With SevenNet-l3i5 (machine-learned potential), we obtain for Ba3Sr2Pd [Immm] a G_VRH of 8.75 GPa, a Young's modulus (Voigt–Reuss–Hill average) of 23.65 GPa and a Poisson's ratio (Voigt–Reuss–Hill average) of 0.351. Calculations on Hf4Ta4Ga3Si [P2] with PET-OMat-S (machine-learned potential) yield a G_VRH of 84.49 GPa, a Young's modulus (Voigt–Reuss–Hill average) of 213.4 GPa, a highest Γ-point phonon frequency of the simulation cell of 349.7 cm^-1, an energy of mixing ΔE_mix (reference states: HfTaGa and HfTaSi, both in space group Ima2) of -3.455 meV atom⁻¹, a Poisson's ratio (Voigt–Reuss–Hill average) of 0.263 and an aggregate compressional wave velocity VP of 4.529 km s⁻¹. Calculations on TiCrP [P-62m] with PET-OMat-S (machine-learned potential) yield a G_VRH of 136.8 GPa, a Young's modulus (Voigt–Reuss–Hill average) of 332.5 GPa, a single-crystal elastic constant C11 of 389.8 GPa, a single-crystal elastic constant C12 of 118.9 GPa, a single-crystal elastic constant C13 of 104.1 GPa and a single-crystal elastic constant C33 of 326.6 GPa. With MACE-MPA-0 (machine-learned potential), we obtain for LaIrSb [P-62m] a G_VRH of 35.65 GPa, a Young's modulus (Voigt–Reuss–Hill average) of 95.57 GPa, a single-crystal elastic constant C11 of 144.7 GPa, a single-crystal elastic constant C12 of 75.29 GPa, a single-crystal elastic constant C13 of 77.31 GPa and a single-crystal elastic constant C33 of 150.3 GPa. With PET-MAD-S 1.6 (machine-learned potential), we obtain for W2SiC [Pmm2] a G_VRH of 99.97 GPa, a Young's modulus (Voigt–Reuss–Hill average) of 266.7 GPa, a Poisson's ratio (Voigt–Reuss–Hill average) of 0.334, an aggregate compressional wave velocity VP of 5.553 km s⁻¹, a transverse acoustic velocity vT in polycrystalline form of 2.773 km s⁻¹ and a Debye temperature derived from elastic moduli of 393.7 K. Calculations on rhombohedral BiI3 with HSE06+D3(BJ) yield a G_VRH of 8.57 GPa, a Young's modulus (Voigt–Reuss–Hill average) of 21.61 GPa, a single-crystal elastic constant C11 of 30.25 GPa, a single-crystal elastic constant C12 of 9.62 GPa, a single-crystal elastic constant C13 of 8.13 GPa and a single-crystal elastic constant C33 of 24.13 GPa. With r2SCAN, we obtain for BaSrZrMnO6 [F-43m] (remark: not the ground state) a G_VRH of 110.0 GPa, a Young's modulus (Voigt–Reuss–Hill average) of 273.4 GPa, a largest single-site spin moment (m_max) of 2.617 Bohr magnetons, an energy of mixing ΔE_mix (reference states: Sr2ZrMnO6 and Ba2ZrMnO6, both in space group Fm-3m) of 6.347 meV atom⁻¹, a Poisson's ratio (Voigt–Reuss–Hill average) of 0.242 and an aggregate compressional wave velocity VP of 7.304 km s⁻¹. Calculations on Ni3GeSi [P-6m2] with SevenNet-0 (machine-learned potential) yield a G_VRH of 37.20 GPa, a Young's modulus (Voigt–Reuss–Hill average) of 104.1 GPa, a single-crystal elastic constant C11 of 239.1 GPa, a single-crystal elastic constant C12 of 180.1 GPa, a single-crystal elastic constant C13 of 112.4 GPa and a single-crystal elastic constant C33 of 260.0 GPa. Calculations on Cs3RbTe2Cl8Br4 [P-4m2] with PET-MAD-S 1.6 (machine-learned potential) yield a G_VRH of 7.05 GPa, a Young's modulus (Voigt–Reuss–Hill average) of 17.74 GPa, a highest Γ-point phonon frequency of the simulation cell of 275.1 cm^-1, an energy of mixing ΔE_mix (reference states: Cs2TeCl4Br2 and Rb2TeCl4Br2, both in space group I4/mmm) of 0.693 meV atom⁻¹, a Poisson's ratio (Voigt–Reuss–Hill average) of 0.259 and an aggregate compressional wave velocity VP of 2.428 km s⁻¹. With EAM (force field), we obtain for Ti2CoCu [Fm-3m] a G_VRH of 33.17 GPa, a Young's modulus (Voigt–Reuss–Hill average) of 91.25 GPa, a single-crystal elastic constant C11 of 129.5 GPa, a single-crystal elastic constant C12 of 118.6 GPa, a single-crystal elastic constant C44 of 86.24 GPa and a Poisson's ratio (Voigt–Reuss–Hill average) of 0.376. Calculations on Hg3S2Te [Cc] with PET-OMAD-S (machine-learned potential) yield a G_VRH of 13.58 GPa, a Young's modulus (Voigt–Reuss–Hill average) of 37.35 GPa, a Poisson's ratio (Voigt–Reuss–Hill average) of 0.375, an aggregate compressional wave velocity VP of 2.946 km s⁻¹, a transverse acoustic velocity vT in polycrystalline form of 1.319 km s⁻¹ and a Debye temperature derived from elastic moduli of 145.7 K. With MACE-MPA-0 (machine-learned potential), we obtain for LiAgMn2TiSe6 [P312] a G_VRH of 13.50 GPa, a Young's modulus (Voigt–Reuss–Hill average) of 36.95 GPa, a highest Γ-point phonon frequency of the simulation cell of 268.6 cm^-1, an energy of mixing ΔE_mix (reference states: Ag2Mn2TiSe6 and Li2Mn2TiSe6, both in space group P-31m) of -2.179 meV atom⁻¹, a Poisson's ratio (Voigt–Reuss–Hill average) of 0.368 and an aggregate compressional wave velocity VP of 3.446 km s⁻¹. With PET-OMat-S (machine-learned potential), we obtain for Zr3TiCo4Ge4 [Pm] a G_VRH of 76.15 GPa, a Young's modulus (Voigt–Reuss–Hill average) of 196.3 GPa, a highest Γ-point phonon frequency of the simulation cell of 289.3 cm^-1, an energy of mixing ΔE_mix (reference states: ZrCoGe and TiCoGe, both in space group Pnma) of 7.486 meV atom⁻¹, a Poisson's ratio (Voigt–Reuss–Hill average) of 0.289 and an aggregate compressional wave velocity VP of 5.761 km s⁻¹. Calculations on Mg3HfNi4 [P4/mmm] with MACE-MPA-0 (machine-learned potential) yield a G_VRH of 41.33 GPa, a Young's modulus (Voigt–Reuss–Hill average) of 107.0 GPa, a single-crystal elastic constant C11 of 120.2 GPa, a single-crystal elastic constant C12 of 74.00 GPa, a single-crystal elastic constant C13 of 69.38 GPa and a single-crystal elastic constant C33 of 116.6 GPa. With MACE-MPA-0 (machine-learned potential), we obtain for Sc3Ir2Co [P-3m1] a G_VRH of 68.83 GPa, a Young's modulus (Voigt–Reuss–Hill average) of 179.2 GPa, a single-crystal elastic constant C11 of 243.0 GPa, a single-crystal elastic constant C12 of 106.6 GPa, a single-crystal elastic constant C13 of 103.7 GPa and a single-crystal elastic constant C33 of 244.4 GPa. With MACE-MPA-0 (machine-learned potential), we obtain for VP4 [C2/m] a G_VRH of 86.95 GPa, a Young's modulus (Voigt–Reuss–Hill average) of 206.3 GPa, a Poisson's ratio (Voigt–Reuss–Hill average) of 0.186, an aggregate compressional wave velocity VP of 7.608 km s⁻¹, a transverse acoustic velocity vT in polycrystalline form of 4.723 km s⁻¹ and a Debye temperature derived from elastic moduli of 630.0 K. Calculations on Cs2TcBr4I2 [I4/mmm] with PET-OMAD-S (machine-learned potential) yield a G_VRH of 6.33 GPa, a Young's modulus (Voigt–Reuss–Hill average) of 16.48 GPa, a single-crystal elastic constant C11 of 21.78 GPa, a single-crystal elastic constant C12 of 8.81 GPa, a single-crystal elastic constant C13 of 11.86 GPa and a single-crystal elastic constant C33 of 16.05 GPa. Calculations on Cd6Te4SSe [Cm] with Stillinger-Weber (force field) yield a G_VRH of 23.35 GPa, a Young's modulus (Voigt–Reuss–Hill average) of 60.01 GPa, a highest Γ-point phonon frequency of the simulation cell of 344.2 cm^-1, an energy of mixing ΔE_mix (reference states: Cd6S5Se and Cd6Te5Se, both in space group Cm) of 12.89 meV atom⁻¹, a Poisson's ratio (Voigt–Reuss–Hill average) of 0.285 and an aggregate compressional wave velocity VP of 3.676 km s⁻¹. Calculations on AgCu9 [P4/mmm] with MEAM (force field) yield a G_VRH of 53.37 GPa, a Young's modulus (Voigt–Reuss–Hill average) of 142.2 GPa, a single-crystal elastic constant C11 of 218.4 GPa, a single-crystal elastic constant C12 of 84.28 GPa, a single-crystal elastic constant C13 of 124.5 GPa and a single-crystal elastic constant C33 of 169.0 GPa. With SevenNet-0 (machine-learned potential), we obtain for Sc3RhGaAl2Ge2 [Amm2] a G_VRH of 25.66 GPa, a Young's modulus (Voigt–Reuss–Hill average) of 70.50 GPa, a Poisson's ratio (Voigt–Reuss–Hill average) of 0.374, an aggregate compressional wave velocity VP of 4.876 km s⁻¹, a transverse acoustic velocity vT in polycrystalline form of 2.188 km s⁻¹ and a Debye temperature derived from elastic moduli of 283.3 K. With rVV10, we obtain for Ge2PtS2Te2 [C2/m] a G_VRH of 22.62 GPa, a Young's modulus (Voigt–Reuss–Hill average) of 56.97 GPa and a Poisson's ratio (Voigt–Reuss–Hill average) of 0.259. Calculations on BaAg2SnTeS2Se [P1] with MACE-MPA-0 (machine-learned potential) yield a G_VRH of 10.58 GPa, a Young's modulus (Voigt–Reuss–Hill average) of 27.78 GPa, a highest Γ-point phonon frequency of the simulation cell of 301.9 cm^-1, a Poisson's ratio (Voigt–Reuss–Hill average) of 0.312, an aggregate compressional wave velocity VP of 2.699 km s⁻¹ and a transverse acoustic velocity vT in polycrystalline form of 1.409 km s⁻¹. Calculations on rock-salt CaO with HSE06 yield a G_VRH of 80.53 GPa, a Young's modulus (Voigt–Reuss–Hill average) of 195.8 GPa, a single-crystal elastic constant C11 of 221.0 GPa, a single-crystal elastic constant C12 of 61.55 GPa, a single-crystal elastic constant C44 of 81.08 GPa and a Poisson's ratio (Voigt–Reuss–Hill average) of 0.215. In the lab, it shows a shear modulus of 81 GPa, a Young's modulus of 181 GPa (polycrystal, 273 K), a C11 of 226.2 GPa (298 K, quoted from Dragoo and Spain), a C12 of 60 GPa (lime, single crystal, 298 K), a C44 of 80.6 GPa (lime, single crystal, 298 K) and a Poisson's ratio of 0.212 (rock salt, 298 K, Hill average of single-crystal constants, ultrasonic pulse). With PET-MAD-S 1.6 (machine-learned potential), we obtain for TaRh2Zn [I4/mmm] a G_VRH of 123.7 GPa, a Young's modulus (Voigt–Reuss–Hill average) of 316.1 GPa, a single-crystal elastic constant C11 of 367.5 GPa, a single-crystal elastic constant C12 of 149.7 GPa, a single-crystal elastic constant C13 of 167.6 GPa and a single-crystal elastic constant C33 of 442.1 GPa.